Calculated properties

When the (001) surface of W2Mo [Fmmm] (20.2 Å film) is calculated with PBE, the work function is 4.8 eV.
When the rhombohedral CrMnTe$_2$(11-20) surface [R3m] (8.9 Å slab) is calculated with PBEsol (remark: doubtful: it includes the strain energy of another functional's geometry), the surface energy per unit area is 0.3 J/m^2.
When the hexagonal Zr$_4$AlPb(11-20) surface [P-6m2] (5.0 Å slab) is calculated with PBEsol, the work function is 4.1 eV.
When antiperovskite Ca$_3$PbO [Pm-3m] is calculated with HSE06, the calculated electronic band gap is 0.4 eV.
We ran r²SCAN on Sr3ZrTiRuO9 [P3m1] and found that its VRH Poisson's ratio is 0.276, its polycrystalline P-wave velocity is 7.398 km/s, its v$_t$ (polycrystal) is 4.114 km/s and its Debye temperature (elastic) is 584.6 K.
We ran r²SCAN on N$_{O}$ in tetragonal sodium molybdate [I4$_1$/amd] (1/16 substitution) and found that its total magnetic moment per cell is 1 μ_B.
We ran HSE06@PBE on the (11-20) surface of ZnSiN2 [R3m] (9.3 Å film) and found that its electron affinity (EA) is 3.9 eV.
We ran PBE on a neutral Si-on-Ge antisite in Si4GeC3 [P-43m] (32-atom cell, from the pure elements) (remark: doubtful: it includes the strain energy of another functional's geometry) and found that its formation enthalpy is -0.5 eV.
Experiment gives the (110) surface of GaSb (F-43m) an ionisation energy of 4.76 eV (single crystal, (110) face, photoelectric threshold). We ran r²SCAN+D4 on the (110) surface of zinc-blende GaSb [F-43m] (11.0 Å film) and found that its ionization potential (IP) is 4.7 eV.
When a (001) thin film of Zr$_2$Ag (t ≈ 12 Å, outermost Zr atoms replaced with Hf) is calculated with PBEsol, the avg. NN distance r$_{NN}$ is 2.944 Å, the vertical distance between the top and bottom atoms is 9.610 Å and the minimum distance d$_{min}$ from a substitution site to any atom in the rest of the slab is 2.922 Å.
When the (11-20) surface of Ru2Ni [P-3m1] (6.6 Å film) is calculated with AM05, the density of states within about 0.2 eV of the Fermi energy is 1.415 states/eV per atom.
We ran PET-OMat-S (machine-learned potential) on Zn on the Ga site (site 1 of 2) in ordered Al<sub>0.5</sub>In<sub>0.5</sub>GaS<sub>3</sub> [R3, #146] (1/6 substitution) and found that its substitutional energy is 0.4 eV.
When monoclinic Co$_3$Cu$_2$ [C2/m] is calculated with SevenNet-l3i5 (machine-learned potential), the formation energy per atom is 0.1 eV per atom.
We ran PBEsol on a neutral B vacancy (next to 4 N) in AlB2N2P [Imm2] (30-atom cell, from the pure elements) and found that its formation enthalpy is -0.6 eV.
When rhombohedral AlIn$_3$O$_6$ [R3] is calculated with PBE, the static dielectric constant ε$_0$ is 14.
When the rock-salt silver chloride(001) surface (16.3 Å slab) is calculated with LDA (remark: doubtful: it includes the strain energy of another functional's geometry), the surface energy per unit area is 0.4 J/m^2.
When trigonal WMoN$_2$ [P3m1] is calculated with PBEsol, the lattice parameter along the a axis is 2.902 Å, the c-axis length is 6.316 Å, the theoretical density is 11.09 g/cm³, the avg. NN distance r$_{NN}$ is 1.979 Å and the shortest interatomic contact is 1.974 Å.
When the (100) surface of AgCuS [Cmcm] (5.8 Å film) is calculated with PBEsol, the electron affinity (EA) is 3.8 eV.
We ran PET-MAD-S 1.6 (machine-learned potential) on a neutral Ga-on-As antisite (site 2 of 2) in Ga2PAs [R3m] (32-atom cell, from the pure elements) and found that its formation enthalpy is 2.1 eV.
We ran r²SCAN on the (11-20) surface of Hg2SeTe [P3m1] (9.1 Å film) and found that its calculated electronic band gap is 0.9 eV.
When a neutral N vacancy (site 1 of 2) in Nb4CN2 [I-4m2] (35-atom cell, from the pure elements) is calculated with r²SCAN+SOC (remark: doubtful: it includes the strain energy of another functional's geometry), the formation enthalpy is 2.3 eV.
We ran PET-MAD-S 1.6 (machine-learned potential) on the monoclinic Ti$_5$C$_2$N$_3$(100) surface [C2/m] (10.1 Å slab) and found that its surface energy per unit area is 2.1 J/m^2.
We ran PBEsol on a sheet of InAl2Se2S (remark: doubtful) and found that its ionization potential (IP) is 5.9 eV.
When CuInSe2 (I-42d) is measured, the ionisation energy is 5.65 eV (single crystal, (011) face, photoelectron spectroscopy). When the (110) surface of chalcopyrite CuInSe2 [I-42d] (8.3 Å film) is calculated with PBE, the ionization potential (IP) is 5.0 eV.
We ran RPBE on V$_{Sb}^{×}$ in cubic gold diantimonide [Pa-3] (Au-rich environment, 24 atoms per supercell) (remark: doubtful: it includes the strain energy of another functional's geometry) and found that its formation enthalpy is 1.0 eV.
When the trigonal Sn$_2$GePb(11-20) surface [P3m1] (9.2 Å slab) is calculated with PBE, the calculated electronic band gap is 0.0 eV.
In experiments on Cs2O (R-3m), the formation enthalpy is -82.1 kcal/mol (298 K). We ran BLYP on anti-CdCl2-type Cs2O [R-3m] (remark: doubtful: it relaxed to a cell whose proportions differ from the given one's by over 8%) and found that its formation energy per atom is -1.3 eV per atom.
We ran PBE on Sr2HfZrS4O2 [C2/m] (remark: doubtful) and found that its hole effective mass (harmonic mean over directions) is 0.710 m_e.
When the tetragonal Ga$_2$AlAs$_2$Sb(100) surface [I-4m2] (8.4 Å slab) is calculated with HSE06@PBE, the electron affinity (EA) is 3.7 eV.
We ran r²SCAN on Al4PAs3 [I-42m] (remark: doubtful: it includes the strain energy of another functional's geometry) and found that its formation energy per atom is -0.7 eV per atom.
We ran Stillinger-Weber (force field) on monoclinic Hg$_3$S$_2$Se [Cm] and found that its average volume per atom is 26 Å3/atom.
When Si$_{Pd}^{×}$ (4-fold site) in trigonal palladium silicide [P31m] (Pd-rich environment, 27 atoms per supercell) is calculated with PBEsol (remark: doubtful: it includes the strain energy of another functional's geometry), the formation enthalpy is 4.9 eV.